R-Nb2O5: calculated and measured properties

Volume. Calculations give 14.69 Å³/atom with PW91, 13.9 Å³/atom with PBEsol, 14.49 Å³/atom with MACE-MPA-0+D3(BJ) (machine-learned potential), 14.3 Å³/atom with PBE, 14.76 Å³/atom with BLYP, 13.96 Å³/atom with r2SCAN+D3(BJ)-ATM, 13.76 Å³/atom with PET-OMAD-S+D3(BJ) (machine-learned potential), 14.41 Å³/atom with rVV10, 13.93 Å³/atom with r2SCAN+rVV10, 14.03 Å³/atom with PBE+D3(BJ), 14.03 Å³/atom with r²SCAN, 14.34 Å³/atom with PBE+U, 13.9 Å³/atom with HSE06 and 13.6 Å³/atom with LDA. In the lab it is 14.64 Å³/atom (diffraction).

Highest zone-center phonon (calculated without LO-TO splitting). Calculations give 861.3 cm⁻¹ with HISS, 840 cm⁻¹ with r2SCANh, 830.5 cm⁻¹ with r2SCAN+D3(BJ)-ATM, 831 cm⁻¹ with r2SCAN+rVV10, 812.7 cm⁻¹ with PBEsol, 858 cm⁻¹ with r2SCAN0, 790.4 cm⁻¹ with BLYP, 790.5 cm⁻¹ with PET-OMat-S (machine-learned potential), 842.7 cm⁻¹ with HSE06 and 826 cm⁻¹ with r²SCAN. In the lab it is 995 cm⁻¹ (N, 298 K).